First-principles data

Measurements on Tm2Ge2O7 (P41212) find a volume of 12.78 Å³/atom (diffraction). Calculations on cubic Tm₂Ge₂O₇ (space group #227) with r2SCAN meta-GGA yield a volume of 10.8 Å³ per atom.
Calculations on cubic Mg₃₁BeSe₃₂ (magnesium beryllium selenide) (space group #215) with HSEsol yield an energy of formation of -1.39 eV per atom.
With r2SCAN meta-GGA, we obtain for orthorhombic Cu₄Al₃Te₇ (copper aluminum telluride) (space group #36) a density of 5.39 g/cm³, an energy above competing phases of 12 meV/atom, a cohesive energy of 3.38 eV/atom and a states at Fermi level of 0.21 per eV per atom.
With r2SCAN+rVV10, we obtain for Ca3SnS4 (space group I4132) an energy of formation of -1.95 eV per atom.
Calculations on the (110) facet of monoclinic Bi₂₅VO₄₀ (bismuth vanadium oxide) (space group #5) with r2SCAN meta-GGA yield a surface energy of 0.39 J/m².
Calculations on CsCuAl3Si (space group P4/nmm) with r2SCAN+rVV10 yield a shear modulus of 30 GPa and a Young's modulus of 71 GPa.
With r2SCAN meta-GGA, we obtain for hexagonal Lu₂(CN₂)₃ (space group #191) a bulk modulus of 83 GPa.
With r2SCAN meta-GGA, we obtain for monoclinic GaVO₄ (gallium vanadium oxide) (space group #12) a calculated band gap of 2.38 eV.
With r2SCAN meta-GGA, we obtain for triclinic FeGe₁₆Si₆O₄₄(PO₄) (space group #1) (remark: the magnetic order is undecided) a largest atomic moment of 3.72 μB.
Calculations on orthorhombic Zn(OH)F (space group #62) with derived from HSE06, and from the study of self-trapping (r2SCAN+rVV10, with the carrier's self-interaction removed), with any spin-orbit correction yield a calculated band gap, with any spin-orbit shift, less the depth of the self-trapped hole's level of 3.22 eV.
With r2SCAN meta-GGA, we obtain for the (310) facet of tetragonal Nb₃Ga intermetallic (space group #123) a surface energy of 2.32 J/m².
With r2SCAN+U, we obtain for orthorhombic FeHfO₃ (iron hafnium oxide) (space group #62) a largest atomic moment of 3.37 μB, a magnetisation of 0.00 T and a lead of parallel spins over the best other order of -43 meV per magnetic atom.